Calculated properties

crystal  space group  case  lab value  theory  remark  result
Hf₂ZrS₃Se₃  -  two-dimensional (2D) nanosheet  -  PBE0@PBE  -  calculated largest spacing between adjacent energy levels near the Fermi level 2.396 eV; calculated highest occupied to lowest unoccupied eigenvalue gap 2.396 eV
MgZn₅O₆  Cm  Ag_Zn (site 5 of 5), 1 out of 15  -  HSE06+D3(BJ)-ATM  -  calculated largest spacing between adjacent energy levels near the Fermi level 1.534 eV; calculated highest occupied to lowest unoccupied eigenvalue gap 0.718 eV; cell spin magnetic moment 1 μ_B; largest local spin magnetic moment μ_spin 0.358 μ_B
LiMgH3  R3c  neutral Mg vacancy, 70-atom cell  -  HSE06  -  calculated largest spacing between adjacent energy levels near the Fermi level 4.277 eV; calculated highest occupied to lowest unoccupied eigenvalue gap 0.202 eV; cell spin magnetic moment 2 μ_B; largest local spin magnetic moment μ_spin 0.162 μ_B
t-HfO₂  -  -  HfO2 (phase not stated): band gap 5.68 eV (approximate value)  HSE06@PBE  -  calculated largest spacing between adjacent energy levels near the Fermi level 6.474 eV; calculated highest occupied to lowest unoccupied eigenvalue gap 6.474 eV
InAl4Sb5  Cm  S substituting for Sb (site 5 of 5), 1 in 15  -  r2SCAN+D3(BJ)  -  calculated largest spacing between adjacent energy levels near the Fermi level 0.322 eV; calculated highest occupied to lowest unoccupied eigenvalue gap 0.000 eV
PtSe₂  -  neutral Se_Pt in a sheet, simulation box of 36 atoms  -  PBEsol  -  calculated largest spacing between adjacent energy levels near the Fermi level 0.879 eV; calculated highest occupied to lowest unoccupied eigenvalue gap 0.879 eV
WMoS4  R3m  under +1% of biaxial strain in the (0001) plane  Mo0.5W0.5S2 (R3m): optical gap 1.87 eV (nanostructure, 1 layer, 295 K, reflectance contrast)  PBE+D3(BJ)  -  calculated largest spacing between adjacent energy levels near the Fermi level 0.711 eV; calculated highest occupied to lowest unoccupied eigenvalue gap 0.711 eV
YSc₂InN₄  R3m  neutral V_Y, simulation box of 32 atoms  -  PBE  -  calculated largest spacing between adjacent energy levels near the Fermi level 1.084 eV; calculated highest occupied to lowest unoccupied eigenvalue gap 0.000 eV
ordered Mg₀.₇₅Zn₀.₂₅O  P4/mmm  at a (001) biaxial strain of +1.6%  -  RPBE  -  calculated largest spacing between adjacent energy levels near the Fermi level 2.116 eV; calculated highest occupied to lowest unoccupied eigenvalue gap 2.116 eV
2H-MoS₂  P6₃/mmc  neutral V_S, (0001)-oriented, in-plane biaxial strain of +2.4%, supercell size 24 atoms  -  PBEsol0  -  calculated largest spacing between adjacent energy levels near the Fermi level 1.201 eV; calculated highest occupied to lowest unoccupied eigenvalue gap 1.201 eV
ordered Ge₀.₂₅Si₀.₇₅O₂  Cmmm  Sb_Si (site 1 of 2), 1 out of 6  -  PBE  -  calculated largest spacing between adjacent energy levels near the Fermi level 2.025 eV; calculated highest occupied to lowest unoccupied eigenvalue gap 0.000 eV
CdHgI4  P-4m2  neutral Cd vacancy, 24-atom cell  -  vdW-DF2  -  calculated largest spacing between adjacent energy levels near the Fermi level 1.243 eV; calculated highest occupied to lowest unoccupied eigenvalue gap 0.000 eV
ScTeCl  -  sheet, under +1% of biaxial strain in its plane  -  HSE06  -  calculated largest spacing between adjacent energy levels near the Fermi level 1.773 eV; calculated highest occupied to lowest unoccupied eigenvalue gap 1.773 eV
ordered In₀.₅Ga₀.₅Se  P6̄m2  -  -  r2SCAN+D3(BJ)  -  calculated largest spacing between adjacent energy levels near the Fermi level 1.012 eV; calculated highest occupied to lowest unoccupied eigenvalue gap 1.012 eV
ordered ZnS₀.₅Te₀.₅  P4̄m2  neutral V_Zn, simulation box of 32 atoms  undoped ZnS0.5Te0.5 (alloy): band gap 2.36 eV  PBE+D3  doubtful: the moment doesn't fit the electron count, so bands are partly filled on this k-mesh  calculated largest spacing between adjacent energy levels near the Fermi level 0.910 eV; calculated highest occupied to lowest unoccupied eigenvalue gap 0.000 eV
ZnS  Cm  -  ZnS (zincblende, F-43m): band gap 3.7 eV (300 K)  HSE06@PBE  -  calculated largest spacing between adjacent energy levels near the Fermi level 3.441 eV; calculated highest occupied to lowest unoccupied eigenvalue gap 3.441 eV
ordered ZnS₀.₅Se₀.₅  R3m  -  -  PBE0@PBE  -  calculated largest spacing between adjacent energy levels near the Fermi level 3.321 eV; calculated highest occupied to lowest unoccupied eigenvalue gap 3.321 eV
WO₃  Cmcm  -  WO3 (P21/c): band gap 2.8 eV (approximate)  HSEsol  -  calculated largest spacing between adjacent energy levels near the Fermi level 2.350 eV; calculated highest occupied to lowest unoccupied eigenvalue gap 2.350 eV
ordered Ge₀.₇₅Si₀.₂₅O₂  R3̄  Ga_Ge, 1 out of 6  -  HSE06+D3(BJ)  doubtful: the moment doesn't fit the electron count, so bands are partly filled on this k-mesh  calculated largest spacing between adjacent energy levels near the Fermi level 3.415 eV; calculated highest occupied to lowest unoccupied eigenvalue gap 0.000 eV; cell spin magnetic moment 0.501 μ_B; largest local spin magnetic moment μ_spin 0.047 μ_B
ordered In₀.₃₇₅Ga₀.₃₇₅Al₀.₂₅N  Cm  neutral V_Ga (site 2 of 3), simulation box of 32 atoms  -  HSE06  doubtful  calculated largest spacing between adjacent energy levels near the Fermi level 1.044 eV
SrPbTi₂O₆  I4mm  Hf_Ti, 1 out of 6  Pb0.5Sr0.5TiO3 (alloy): optical gap 3.55 eV (film)  HSE06  -  calculated largest spacing between adjacent energy levels near the Fermi level 3.254 eV; calculated highest occupied to lowest unoccupied eigenvalue gap 3.254 eV
ordered Ge₀.₁Si₀.₉  I4̄  -  -  PBE  doubtful: the k-points may have missed a band edge, or a crossing of bands  calculated largest spacing between adjacent energy levels near the Fermi level 0.599 eV; calculated highest occupied to lowest unoccupied eigenvalue gap 0.599 eV
ordered Mg₀.₂Zn₀.₈O  I4̄m2  Al_Zn (site 2 of 2), x_Al = 25%  Mg0.2Zn0.8O (alloy, wurtzite, P63mc): optical gap 3.75 eV (film, 300 K, nominal composition, Mg fraction 0.1725 by EDX, Tauc plot of absorption)  TPSS  -  calculated largest spacing between adjacent energy levels near the Fermi level 0.759 eV; calculated highest occupied to lowest unoccupied eigenvalue gap 0.000 eV
ordered Cd₀.₂₅Zn₀.₇₅S₀.₅Se₀.₅  P3m1  neutral V_Se (next to 3 Cd and 1 Zn), simulation box of 32 atoms  -  PBE+D3(BJ)  -  calculated largest spacing between adjacent energy levels near the Fermi level 1.524 eV; calculated highest occupied to lowest unoccupied eigenvalue gap 1.524 eV